| crystal | symmetry | system | method | volume [Å³ per atom] | experiment |
|---|---|---|---|---|---|
| YTiS3 | Pm-3m | - | PET-OMat-S (machine-learned potential) | 20.4 | - |
| Ge2N2O | Cmc21 | - | DFT (r2SCAN) | 13.8 | volume = 13.68 Å³/atom (diffraction) |
| Cd2ZnS2Se | P3m1 | - | PET-OMAD-S (machine-learned potential) | 23.9 | - |
| Pt4GeSi3 | Pm | - | DFT (PBE) | 15.8 | - |
| Sr2BiTaO6 | R-3 | - | DFT (PBEsol) | 14.7 | - |
| Ag5Zn8 | I-43m | +3% uniaxial strain along [111] | CHGNet 0.3.0 (machine-learned potential) | 16.3 | unstrained Ag5Zn8 (I-43m): volume = 15.62 Å³/atom (diffraction) |
| wurtzite boron phosphide | - | - | MS2 | 11.6 | BP (F-43m): volume = 11.77 Å³/atom (diffraction) |
| Hf2ZrTi2N5 | Imm2 | +1% equibiaxial strain in (001) | DFT (PBEsol) | 10.8 | - |
| YPb3 | Pm-3m | - | DFT (PBE) | 29.4 | volume = 28.05 Å³/atom (diffraction) |
| Ta4VN5 | I4/m | - | SevenNet-l3i5 (machine-learned potential) | 10.5 | - |
| chromium(II,III) fluoride (Cr2F5) | C2/c | - | DFT (PBEsol) | 12.6 | volume = 12.87 Å³/atom (diffraction) |
| RuCoNi2Si8 | P2/m | -2% equibiaxial strain in (001) | DFT (r2SCAN) | 13.0 | - |
| Cd2NiH4 | Cmmm | - | DFT (PBEsol) | 9.9 | - |
| Si7C | P-43m | +3% uniaxial strain along [001] | PET-OMAD-S (machine-learned potential) | 17.4 | - |
| Cu2PbO2 | C2/c | - | revPBE | 16.4 | volume = 15.08 Å³/atom (diffraction) |
| ZrPdSe4 | P2/m | - | vdW-DF | 26.6 | - |
| Ni2AlO4 | Fd-3m | - | MACE-MPA-0 (machine-learned potential) | 9.9 | - |
| In2PSb | P3m1 | - | WC | 29.7 | - |
| AlCoPtNi | Pmmm | - | DFT (PBE) | 12.7 | - |
| HfMoN2 | P-6m2 | - | DFT (PBE) | 12.7 | - |
| YFe3 | R-3m | +1.6% equibiaxial strain in (0001) | DFT (PBE) | 15.5 | - |
| Cu5NiSn2 | Pmm2 | uniaxial [010] strain of -1.6% | SevenNet-0 (machine-learned potential) | 14.0 | - |
| Bi2ScAlO6 | P4/mmm | P = 16 GPa | PET-OMAD-S (machine-learned potential) | 10.9 | - |
| EuFe2PAs | I4mm | uniaxial [100] strain of -2.4% | SevenNet-0 (machine-learned potential) | 16.2 | - |
| In2AlSb3 | P3m1 | - | DFT (r2SCAN) | 33.2 | - |
| Ti4MnBi2 | I4/mcm | - | DFT (PBE) | 20.0 | - |
| HfNb3Si4 | Pmmm | at 12 GPa | DFT (PBEsol) | 14.8 | - |
| gold (Au) | Fm-3m | - | SevenNet-0 (machine-learned potential) | 18.1 | volume = 16.96 Å³/atom (diffraction) |
| BaRh2Ge2 | I4/mmm | - | MACE-MPA-0 (machine-learned potential) | 22.0 | - |
| rutile stannic oxide | P42/mnm | +3.6% equibiaxial strain in (001) | BLYP | 14.1 | unstrained SnO2 (P42/mnm): volume = 11.92 Å³/atom (diffraction) |
| CoNi3 | R-3m | +1.5% biaxial strain in the (0001) plane | EAM (force field) | 11.3 | - |
| B2 RuAl | Pm-3m | at 5 GPa | DFT (PBE) | 13.2 | RuAl (Pm-3m) at ambient pressure: volume = 13.39 Å³/atom (diffraction) |